Zn$_2$GeSiN$_4$ (P2$_1$) by G0W0 with the Wannier-Mott model (from r²SCAN) (remark: with the binding by the Wannier-Mott model) -> calculated G0W0+BSE optical gap 4.35 eV, lowest zero-momentum exciton energy E$_X$ (G0W0/BSE) 4.35 eV
magnesium orthovanadate (Mg$_3$V$_2$O$_8$) (Cmce) by G0W0 with the Bethe-Salpeter equation (from r²SCAN) -> calculated G0W0+BSE optical gap 3.87 eV, lowest zero-momentum exciton energy E$_X$ (G0W0/BSE) 3.87 eV, calculated electron–hole binding energy counted in the optical gap E$_{opt}$ 2.00 eV; vs experiment: optical gap 3.85 eV (fundamental absorption boundary, optical absorption)
caesium hexachlorogermanate (Cs$_2$GeCl$_6$) (Fm-3m) by G0W0 with the Bethe-Salpeter equation (from r²SCAN) -> calculated G0W0+BSE optical gap 3.72 eV, lowest zero-momentum exciton energy E$_X$ (G0W0/BSE) 3.72 eV, calculated electron–hole binding energy counted in the optical gap E$_{opt}$ 1.30 eV
magnesium monoxide (MgO) by G0W0 with the Bethe-Salpeter equation (from r²SCAN) -> calculated G0W0+BSE optical gap 7.74 eV, lowest zero-momentum exciton energy E$_X$ (G0W0/BSE) 7.74 eV, calculated electron–hole binding energy counted in the optical gap E$_{opt}$ 0.46 eV; vs experiment: band gap 7.8 eV (magnesia)
monoclinic aluminum orthoniobate by G0W0 with the Bethe-Salpeter equation (from r²SCAN) (remark: estimated for the indirect exciton, with the direct one at 5.02 eV) -> calculated G0W0+BSE optical gap 4.80 eV
magnesium orthotellurate (Mg$_3$TeO$_6$) (R3) by G0W0 with the Bethe-Salpeter equation (from r²SCAN) (remark: estimated for the indirect exciton, with the direct one at 5.51 eV) -> calculated G0W0+BSE optical gap 5.37 eV
Cd$_4$SeS$_3$ (P-43m) by G0W0 with the Wannier-Mott model (from r²SCAN) (remark: with the binding by the Wannier-Mott model) -> calculated G0W0+BSE optical gap 2.09 eV, lowest zero-momentum exciton energy E$_X$ (G0W0/BSE) 2.09 eV
cubic ruthenium tetraoxide by G0W0 with the Bethe-Salpeter equation (from r²SCAN) -> calculated G0W0+BSE optical gap 2.56 eV, lowest zero-momentum exciton energy E$_X$ (G0W0/BSE) 2.56 eV, calculated electron–hole binding energy counted in the optical gap E$_{opt}$ 2.30 eV
MgTiN$_2$ (R-3m) by G0W0 with the Wannier-Mott model (from r²SCAN) (remark: estimated for the indirect exciton, with the direct one at 2.47 eV, and with the binding by the Wannier-Mott model) -> calculated G0W0+BSE optical gap 1.29 eV
Cd$_3$BeS$_4$ (I-42m) by G0W0 with the Wannier-Mott model (from r²SCAN) (remark: with the binding by the Wannier-Mott model) -> calculated G0W0+BSE optical gap 2.99 eV, lowest zero-momentum exciton energy E$_X$ (G0W0/BSE) 2.99 eV
PbSb2O6-type strontium metaantimonate by G0W0 with the Bethe-Salpeter equation (from r²SCAN) (remark: estimated for the indirect exciton, with the direct one at 5.32 eV) -> calculated G0W0+BSE optical gap 5.06 eV; vs experiment: band gap 5.0 eV (powder, optical)
MgPtO$_3$ (R3c) by G0W0 with the Bethe-Salpeter equation (from r²SCAN) -> calculated G0W0+BSE optical gap 2.41 eV, lowest zero-momentum exciton energy E$_X$ (G0W0/BSE) 2.43 eV, calculated electron–hole binding energy counted in the optical gap E$_{opt}$ 0.28 eV
CaLu2O4 (Pnma) by G0W0 with the Bethe-Salpeter equation (from r²SCAN) -> calculated G0W0+BSE optical gap 5.70 eV, lowest zero-momentum exciton energy E$_X$ (G0W0/BSE) 5.70 eV, calculated electron–hole binding energy counted in the optical gap E$_{opt}$ 0.46 eV
wolframite indium orthoniobate by G0W0 with the Bethe-Salpeter equation (from r²SCAN) (remark: estimated for the indirect exciton, with the direct one at 4.53 eV) -> calculated G0W0+BSE optical gap 4.41 eV
YAsO$_3$ (P2$_1$/m) by G0W0 with the Bethe-Salpeter equation (from r²SCAN) (remark: estimated for the indirect exciton, with the direct one at 4.19 eV) -> calculated G0W0+BSE optical gap 4.09 eV
Tl2TeO3 (P21/c) by G0W0 with the Bethe-Salpeter equation (from r²SCAN) -> calculated G0W0+BSE optical gap 3.37 eV, lowest zero-momentum exciton energy E$_X$ (G0W0/BSE) 3.38 eV, calculated electron–hole binding energy counted in the optical gap E$_{opt}$ 0.30 eV
Cd$_{12}$Zn$_3$SnS$_{16}$ (I-43m) by G0W0 with the Bethe-Salpeter equation (from r²SCAN) -> calculated G0W0+BSE optical gap 1.53 eV, calculated electron–hole binding energy counted in the optical gap E$_{opt}$ 0.21 eV
chernovite (yttrium orthoarsenate) by G0W0 with the Bethe-Salpeter equation (from r²SCAN) -> calculated G0W0+BSE optical gap 6.51 eV, lowest zero-momentum exciton energy E$_X$ (G0W0/BSE) 6.51 eV, calculated electron–hole binding energy counted in the optical gap E$_{opt}$ 0.76 eV
MgZnSnO$_4$ (Imma) by G0W0 with the Bethe-Salpeter equation (from r²SCAN) -> calculated G0W0+BSE optical gap 4.36 eV, lowest zero-momentum exciton energy E$_X$ (G0W0/BSE) 4.41 eV, calculated electron–hole binding energy counted in the optical gap E$_{opt}$ 0.27 eV
Ga2GeO5 (P-1) by G0W0 with the Bethe-Salpeter equation (from r²SCAN) (remark: estimated for the indirect exciton, with the direct one at 5.17 eV) -> calculated G0W0+BSE optical gap 5.07 eV
hexagonal chromium disilicide by G0W0 with the Wannier-Mott model (from r²SCAN) (remark: estimated for the indirect exciton, with the direct one at 0.73 eV, and with the binding by the Wannier-Mott model) -> calculated G0W0+BSE optical gap 0.51 eV; vs experiment: band gap 0.3 eV (300 K)
Mg4ZnO5 (I4/m) by G0W0 with the Bethe-Salpeter equation (from r²SCAN) (remark: estimated for the indirect exciton, with the direct one at 6.52 eV) -> calculated G0W0+BSE optical gap 5.86 eV
Ca2PO3N (Pnma) by G0W0 with the Bethe-Salpeter equation (from r²SCAN) -> calculated G0W0+BSE optical gap 6.10 eV, lowest zero-momentum exciton energy E$_X$ (G0W0/BSE) 6.10 eV, calculated electron–hole binding energy counted in the optical gap E$_{opt}$ 0.55 eV
zirconium nitride fluoride (ZrNF) (P2$_1$/c) by G0W0 with the Bethe-Salpeter equation (from r²SCAN) (remark: estimated for the indirect exciton, with the direct one at 3.61 eV) -> calculated G0W0+BSE optical gap 3.15 eV